First-principles data

We ran r2SCAN+rVV10 on ThOsBe [I41md] and found that its volume is 18.6 Å³ per atom. We ran DFT-LDA on tetragonal Na12Ti2SiS12 [P-421c] and found that its volume is 21.1 Å³ per atom. When tetragonal CaW2O6 [P4/mmm] is calculated with r²SCAN, the volume is 12.8 Å³ per atom. We ran r²SCAN on orthorhombic AgSCN and found that its volume is 20.2 Å³ per atom. In the lab, it shows a volume of 20.16 Å³/atom (diffraction). We ran r²SCAN on Tl2Sb [I4/mcm] and found that its volume is 32.1 Å³ per atom. We ran r²SCAN on trigonal Na2Si(O2)3 [P321] and found that its volume is 11.8 Å³ per atom. We ran r²SCAN on orthorhombic SrSbSe2I [Pnma] and found that its volume is 32.6 Å³ per atom. We ran r2SCAN+rVV10 on monoclinic K2ZnTiSe4 [C2] and found that its volume is 28.7 Å³ per atom.